Within r2SCAN, wurtzite BeTe (at 2 GPa) is found to have a volume of 22.0 Å³/atom. Within PET-OMAD-S (machine-learned potential), GaAlAsBi (P3m1) is found to have a volume of 27.0 Å³/atom. HfPtRhIn (F-43m) was studied in HSE06, where its volume equals 17.2 Å³/atom. Within PBEsol, Tl3VO4 (Imm2) (+1.5% uniaxial strain along [100]) is found to have a volume of 19.2 Å³/atom. NaS (P-6m2) was studied in r2SCAN, where its volume equals 22.4 Å³/atom. In the lab, NaS (R-3m) shows a volume of 26.23 Å³/atom (diffraction). Within PBEsol, CdSbAs (P3m1) is found to have a volume of 24.0 Å³/atom. MoPt4 (I4/m) was studied in vdW-DF2, where its volume equals 17.0 Å³/atom. CsHF (C2/m) was studied in PBEsol, where its volume equals 22.5 Å³/atom. Pb2Si (P3m1) was studied in PET-MAD-S 1.6 (machine-learned potential), where its volume equals 33.9 Å³/atom. Within optPBE-vdW, Sn2Ge4Si3C3 (Cm) is found to have a volume of 18.7 Å³/atom. Within LDA, C54 TiSi2 (Fddd) (+1% biaxial strain in the (010) plane) is found to have a volume of 13.8 Å³/atom. In experiments on unstrained TiSi2 (Fddd), the volume is 14.14 Å³/atom (diffraction). Within HSE06, ordered Mg0.5Zn0.5Sc (Fm-3m) is found to have a volume of 20.8 Å³/atom. Within PBEsol, In4GaAl3P8 (P-4m2) is found to have a volume of 22.7 Å³/atom. KAuS (Cmcm) was studied in LDA, where its volume equals 24.8 Å³/atom. When it is measured, the volume is 26.89 Å³/atom (diffraction). InAl2AsSb2 (P3m1) was studied in MS1, where its volume equals 29.2 Å³/atom. CsKPbF6 (P3m1) was studied in SevenNet-0 (machine-learned potential), where its volume equals 19.9 Å³/atom. ordered Hg0.75Cd0.25Se0.5Te0.5 (R3m) was studied in r2SCAN, where its volume equals 32.3 Å³/atom. BaPdGe3 (I4mm) was studied in MS-B86bl, where its volume equals 21.7 Å³/atom. Within PBEsol, Ti4NiPt3Ge4 (P-43m) is found to have a volume of 16.6 Å³/atom. Ca3SiO (Imma) was studied in HISS, where its volume equals 20.7 Å³/atom. Experiment gives Ca3SiO (Pnma) a volume of 20.98 Å³/atom (diffraction). Pd2Si (Fm-3m) was studied in r2SCAN, where its volume equals 15.3 Å³/atom. Measurements on Pd2Si (P-62m) find a volume of 13.94 Å³/atom (diffraction). HfTeHBr (R3m) was studied in rVV10, where its volume equals 21.3 Å³/atom. Ta2W (I4/mmm) was studied in r2SCAN+SOC, where its volume equals 17.2 Å³/atom. TiRe (Pm-3m) was studied in vdW-DF3-opt2, where its volume equals 14.9 Å³/atom. Measurements on it find a volume of 14.95 Å³/atom (diffraction). Within r2SCAN, MoNi5 (P-62m) is found to have a volume of 11.2 Å³/atom. SrCaMgPAs (Cmc21) (at 1.5 GPa) was studied in PBEsol, where its volume equals 24.4 Å³/atom. Within PET-MAD-S 1.6 (machine-learned potential), BaTa2As2O11 (R-3m) is found to have a volume of 15.5 Å³/atom. NiPt3Al8 (Pm-3m) was studied in HSE06, where its volume equals 16.6 Å³/atom. Within PBEsol, LaMnCo2 (R-3m) is found to have a volume of 17.0 Å³/atom. Within r2SCAN, CuAu-ordered GaAlAs2 (P-4m2) (-1.5% biaxial strain in the (100) plane) is found to have a volume of 22.3 Å³/atom. BaAgSn (P4/nmm) was studied in WC, where its volume equals 30.5 Å³/atom. Within LDA, BiAsSe (C2/m) (at 1 GPa) is found to have a volume of 25.8 Å³/atom.